Calculated properties

* gahnite (Al$_2$ZnO$_4$): HSE03 theoretical widest DOS gap near the Fermi level E$_F$ 5.700 eV, theoretical energy of the lowest unoccupied state relative to the highest occupied state 5.700 eV
* NbLi$_2$AsO$_6$ [R3], P substitutional on As, 1 in 4: HSE06@PBE theoretical widest DOS gap near the Fermi level E$_F$ 4.578 eV, theoretical energy of the lowest unoccupied state relative to the highest occupied state 4.578 eV
* Ga$_2$In$_2$GeO$_8$ [P1]: PBEsol theoretical widest DOS gap near the Fermi level E$_F$ 1.424 eV, theoretical energy of the lowest unoccupied state relative to the highest occupied state 1.424 eV
* Ga$_2$InP$_3$ [Imm2], Si substitutional on P (next to 2 Ga and 2 In), under -1% of biaxial strain in the (001) plane (on the ordered crystal's own axes), 6.67% Si: PBE theoretical widest DOS gap near the Fermi level E$_F$ 1.204 eV, theoretical energy of the lowest unoccupied state relative to the highest occupied state 0.000 eV
* SbSI [Pnma], neutral Sb on the I site, 24-atom cell: HSE06@PBE (remark: doubtful) theoretical widest DOS gap near the Fermi level E$_F$ 0.717 eV [observed: undoped SbSI (paraelectric, Pnma): optical gap = 1.95 eV (300 K, optical absorption edge)]
* tetragonal PbO, Sn substitutional on Pb, 1 in 16: r2SCAN theoretical widest DOS gap near the Fermi level E$_F$ 1.420 eV, theoretical energy of the lowest unoccupied state relative to the highest occupied state 1.420 eV [observed: undoped PbO (α-PbO litharge, tetragonal, P4/nmm): band gap = 1.92 eV]
* Ga$_2$TeSe [P$\bar{6}$m2], neutral Se interstitial, 32-atom cell: HSE06@PBE theoretical widest DOS gap near the Fermi level E$_F$ 0.921 eV, theoretical energy of the lowest unoccupied state relative to the highest occupied state 0.921 eV [observed: GaTe0.5Se0.5 (alloy, monoclinic, C2/m): band gap = 1.8 eV (nanostructure, photoluminescence)]
* Al$_5$GaSb$_6$ [Pm]: PBE0 theoretical widest DOS gap near the Fermi level E$_F$ 2.203 eV, theoretical energy of the lowest unoccupied state relative to the highest occupied state 2.203 eV
* B2 KCl [Pm$\bar{3}$m], Se substitutional on Cl, 1 in 16: HSE06 (remark: doubtful: the cells may be in different spin or electronic states, so their differences needn't come from the stated change) theoretical widest DOS gap near the Fermi level E$_F$ 3.735 eV, theoretical energy of the lowest unoccupied state relative to the highest occupied state 1.159 eV [observed: undoped KCl (NaCl structure, Fm-3m): band gap = 8.5 eV (approximate value)]
* cubic perovskite CdCsF3: r2SCAN+D3(BJ) theoretical widest DOS gap near the Fermi level E$_F$ 4.060 eV, theoretical energy of the lowest unoccupied state relative to the highest occupied state 4.060 eV
* SnSi$_3$O$_8$ [Cmmm]: HSE06@PBE theoretical widest DOS gap near the Fermi level E$_F$ 5.509 eV, theoretical energy of the lowest unoccupied state relative to the highest occupied state 5.509 eV
* TiSnGe2O8 [Cmmm]: PBE0 theoretical widest DOS gap near the Fermi level E$_F$ 4.249 eV, theoretical energy of the lowest unoccupied state relative to the highest occupied state 4.249 eV
* NbLi$_3$S$_4$ [P$\bar{4}$3m], As substitutional on S, 25% As: r2SCAN theoretical widest DOS gap near the Fermi level E$_F$ 2.036 eV, theoretical energy of the lowest unoccupied state relative to the highest occupied state 0.000 eV
* Al$_2$InN$_3$ [P3m1], neutral missing Al atom (site 3 of 4), 36-atom cell: PBE (remark: doubtful: the moment doesn't fit the electron count, so bands are partly filled on this k-mesh) theoretical widest DOS gap near the Fermi level E$_F$ 0.695 eV, theoretical energy of the lowest unoccupied state relative to the highest occupied state 0.000 eV
* In4Ga3AlN8 [P3m1], neutral Al-on-Ga antisite (site 3 of 3), 48-atom cell: HSE06@PBE theoretical widest DOS gap near the Fermi level E$_F$ 1.215 eV, theoretical energy of the lowest unoccupied state relative to the highest occupied state 1.215 eV
* Al$_2$GaInO$_6$ [Cm], neutral missing O atom (next to 1 Al and 2 Ga), 30-atom cell: PBEsol theoretical widest DOS gap near the Fermi level E$_F$ 2.791 eV, theoretical energy of the lowest unoccupied state relative to the highest occupied state 2.791 eV
* AlGa$_3$P$_4$ [Amm2]: PBE theoretical widest DOS gap near the Fermi level E$_F$ 1.551 eV, theoretical energy of the lowest unoccupied state relative to the highest occupied state 1.551 eV
* MoWS$_3$Se [Cm]: HSE06 theoretical widest DOS gap near the Fermi level E$_F$ 1.344 eV, theoretical energy of the lowest unoccupied state relative to the highest occupied state 1.344 eV
* rock-salt CdS [Fm$\bar{3}$m]: PBE theoretical widest DOS gap near the Fermi level E$_F$ 0.251 eV, theoretical energy of the lowest unoccupied state relative to the highest occupied state 0.251 eV [observed: CdS (wurtzite, zincblende): band gap = 2.42 eV (300 K, direct)]
* Cd2Zn3Te5 [I-4m2], I substituting for Te (site 2 of 3), 20% I: HSE06+D3(BJ) theoretical widest DOS gap near the Fermi level E$_F$ 1.146 eV, theoretical energy of the lowest unoccupied state relative to the highest occupied state 0.000 eV [observed: Cd0.4Zn0.6Te (alloy, zincblende, F-43m): optical gap = 1.7 eV (film, direct, thermally evaporated, annealed at 400 C in Ar, UV-VIS-NIR spectroscopy)]
* BaSrZr2O6 [Imm2], Cl substituting for O (site 2 of 3), 8.33% Cl: rev-vdW-DF2 theoretical widest DOS gap near the Fermi level E$_F$ 3.371 eV, theoretical energy of the lowest unoccupied state relative to the highest occupied state 0.000 eV
* Ti$_2$HfBa$_3$O$_9$ [Cmm2], F substitutional on O (next to 2 Hf), 1 in 18: r2SCAN+D3(BJ)-ATM theoretical widest DOS gap near the Fermi level E$_F$ 2.824 eV, theoretical energy of the lowest unoccupied state relative to the highest occupied state 0.000 eV
* SnSi$_3$Ge$_4$ [Pmm2]: PBE0 theoretical widest DOS gap near the Fermi level E$_F$ 1.396 eV, theoretical energy of the lowest unoccupied state relative to the highest occupied state 1.396 eV
* KCsSBr$_3$I$_3$ [R3m]: HSE06@PBE theoretical widest DOS gap near the Fermi level E$_F$ 1.505 eV, theoretical energy of the lowest unoccupied state relative to the highest occupied state 1.505 eV